First-principles data

We ran HSE03 on a two-dimensional crystal of ordered AlTe0.5Se0.5 (remark: doubtful) and found that its valence band maximum below the vacuum level is 5.9 eV.
We ran DFT (PBE) on a (001)-oriented scheelite-type HfGeO4 surface (5.3-Å-thick slab) and found that its valence band maximum below the vacuum level is 7.3 eV.
We ran DFT (PBEsol) on the (111) surface of cuprite (Cu2O) (9.7-Å-thick slab) and found that its valence band maximum below the vacuum level is 4.8 eV. Measurements on the (111) surface of Cu2O (Pn-3m) find an ionisation energy of 5.62 eV (cuprite, simple cubic, (111) face, 300 K, photoemission with 6 eV laser light).
We ran HSEsol on a neutral Se-on-Te antisite (site 2 of 8) in a sheet of Bi5SbSeTe8 (30-atom cell) (remark: doubtful: the reference from which the result counts may be unsound) and found that its valence band maximum below the vacuum level is 5.8 eV.
When the (010) surface of HfO2 (space group P21212) (5.1 Å film) is calculated with optB88-vdW, the valence band maximum below the vacuum level is 5.0 eV.
When a (100)-oriented Ag2GeS3 surface (space group No. 36) (17.5-Å-thick slab) is calculated with r2SCAN meta-GGA, the valence band maximum below the vacuum level is 5.8 eV.
When the (11-20) surface of Al2NP (space group P3m1) (8.6 Å film) is calculated with HSE06 hybrid DFT, the valence band maximum below the vacuum level is 5.5 eV.
We ran HSE06@PBE on a (100)-oriented CsLiTeO4 surface (space group No. 82) (15.1-Å-thick slab) and found that its valence band maximum below the vacuum level is 8.1 eV.
When a sheet of HfZrN2I2 (space group R3m) (3 layers) is calculated with HSEsol (remark: doubtful), the valence band maximum below the vacuum level is 5.4 eV.
We ran HSE06@PBE on a sheet of GaS (space group R3m) (1 layer) and found that its valence band maximum below the vacuum level is 6.8 eV. Experimentally, GaS (P63/mmc) has an ionisation energy of 6.5 eV.
We ran HSE06 hybrid DFT on the (110) surface of nantokite (CuCl) (11.2-Å-thick slab) and found that its valence band maximum below the vacuum level is 6.6 eV.
When a two-dimensional crystal of α-GeS (4-layer) is calculated with TPSS, the valence band maximum below the vacuum level is 4.9 eV. As measured, GeS (orthorhombic (GeS-type, Pnma)) has an ionisation energy of 5.7 eV (photoemission).